DFT results

Within G₀W₀@r²SCAN (with r²SCAN's spin-orbit coupling added), ordered Mg0.5Hg0.5Te [I-42d] is found to have a computed lowest direct G₀W₀ quasiparticle gap including SOC of 1.62 eV and a computed G₀W₀+SOC gap difference E_g(direct) − E_g(fundamental) of 0.00 eV.
Measurements on Ba3AlP3 (Cmce) find a volume of 30.23 Å³/atom (200 K, diffraction). Ba3AlP3 [Cmce] was studied in r²SCAN+rVV10, where its volume per atom equals 30.2 Å³/atom.